optB88-vdW run on TiS2 (space group P-3m1, No. 164), under biaxial strain of +3% in the (0001) plane finished: softest optical mode frequency at q = 0 (negative if unstable) = 88.58 cm-1
PBE+U run on GdNb3O9 (space group C2/m, No. 12) finished: calculated E_g sampled on the k-grid (possibly larger than the full-zone gap, set to 0 when less than 0.1 eV) = 1.70 eV
DFT-PBE run on Sr5Rh10Ni4B10 (space group Fmmm) finished: calculated E_g sampled on the k-grid (possibly larger than the full-zone gap, set to 0 when less than 0.1 eV) = 0.00 eV
WC run on Co2FeAl (space group Fm-3m), +0.5% uniaxial strain along [001] finished: mean Fermi speed = 6.182 10⁵ m/s, largest local magnetic moment (spin contribution) = 2.759 μ_B; vs experiment: CoFe0.5Al0.5 (Pm-3m): ordered moment 2.68 μB (film, 10 nm, for Fe, 300 K, XMCD sum rules)
HSE06@PBE run on Bi5SbSe2Te7 (space group P3m1, No. 156), under biaxial strain of +1% in the (0001) plane finished: calculated energy band gap = 0.3 eV
PET-OMAD-S (machine-learned potential) run on TiTaC (space group Imma, No. 74), under biaxial strain of +2.25% in the (001) plane, other dimensions fixed finished: total energy per atom referenced to zero strain = 15.66 meV atom⁻¹, direction-averaged in-plane stress σ_ip (positive for tension) = 7.991 GPa
PBE0@PBE run on ordered Ga0.75Al0.25N (space group Cm, No. 8), under biaxial strain of +3% in the (001) plane finished: calculated direct gap E_g,dir = 3.509 eV; vs experiment: Ga0.75Al0.25N (alloy, P63mc): band gap 3.95 eV (film, 106 nm, 300 K, spectroscopic ellipsometry)
DFT-PBE run on HfSiO4 (space group I4_1md, No. 109) finished: calculated direct gap E_g,dir = 3.392 eV
DFT-r2SCAN run on VWO5 (space group Pnma, No. 62) finished: largest local magnetic moment (spin contribution) = 0.700 μ_B
PET-MAD-S 1.6 (machine-learned potential) run on ZrTaWSi6 (space group P2, No. 3), uniaxially strained by +0.75% along [010] finished: volume per atom = 15 Å3/atom
DFT-PBEsol run on NiAs-type CrSb (space group P63/mmc), no spin finished: volume per atom = 18 Å3/atom; vs experiment: CrSb (P63/mmc): volume 19.88 Å³/atom (diffraction)
LAK run on WTiO4 (space group Cmmm, No. 65) finished: density of states N(E) averaged over approximately E_F ± 0.2 eV = 0.597 states/eV per atom